Calculated properties

At the r2SCAN level, LiAl(PO4)(OH) [P-1] (on the r2SCAN+rVV10 structure) shows an optical dielectric constant of 2.65.

At the r2SCAN level, brucite Mg(OH)2 [P-3m1] shows a lattice constant a of 3.144 Å and a cell length c of 4.676 Å. Experimentally, it has a = 3.147, c = 4.769 Å (brucite).

According to HISS, Hg3 Te4 Tl2 [C2/c, No. 15] (at the r2SCAN+rVV10 geometry) has a calculated smallest direct band-gap energy Eg,dir of 1.57 eV. Experimentally, it has an optical gap of 0.9 eV (at an unstated temperature).

According to DD-RSH-CAM with spin-orbit coupling, Ag2 Ge1 S3 [Cmc2₁, No. 36] (at the r²SCAN equilibrium geometry) has a calculated Eg of 2.0 eV. In the lab, it shows a band gap of 2.04 eV (powder, UV-vis diffuse reflectance).

According to PBE0, clinopyroxene LiCrGe₂O₆ [P2₁/c, No. 14] has an elastic stiffness c33 of 172 GPa, an elastic stiffness c44 of 65.3 GPa and an elastic stiffness c66 of 74.1 GPa.

At the r²SCAN+D4 level, brownmillerite-type Sr₂Co₂O₅ [Ima2, No. 46] (remark: in its own antiferromagnetic order) shows a net magnetic moment μ of 0.0 μB per atom.

According to BLYP, lanthanum hexaboride [Pm3̄m, No. 221] has an incompressibility of 165 GPa. When it is measured, the bulk modulus is 173 GPa (CaB6 type).

According to PBEsol, orthorhombic BaBr2 [Pnma] has a calculated Eg of 4.1 eV.

According to revPBE+D3, Ag1 Bi1 P2 S6 [P1̄, No. 2] has a formation enthalpy of -0.3 eV/atom.

According to HSE06, lithium triniobate [P2₁/c, No. 14] (remark: of the electrons alone, at long wavelengths) has an index of refraction (n) of 2.17 and a birefringence Δn of 0.0960.

According to r²SCANh, orthorhombic strontium hafnium oxide [Pnma, No. 62] has a calculated Eg of 5.7 eV. When SrHfO3 (Pnma) is measured, the band gap is 6.1 eV (film, spectroscopic ellipsometry).

At the vdW-DF-cx level, perovskite potassium trifluorocuprate(II) [I4/mcm, No. 140] shows a formation enthalpy of -2.2 eV/atom.

At the r²SCANh level, spinel mercury thioindate shows a volume per atom of 23 Å3/atom. As measured, HgIn2S4 (Fd-3m) has a volume of 22.57 Å³/atom (diffraction).

According to r²SCAN0, Ba3 Cs2 O14 P4 [P2₁2₁2₁, No. 19] (at the r²SCAN equilibrium geometry) has a calculated Eg of 7.7 eV.

At the rev-vdW-DF2 level, RbOs2O6 [Fd-3m] shows a net magnetic moment μ of 0.0 μB per atom.

At the BLYP level, α-TeO2 [P41212] shows a static relative permittivity of 25. Experimentally, it has a static permittivity of 23.4 (single crystal, 298 K).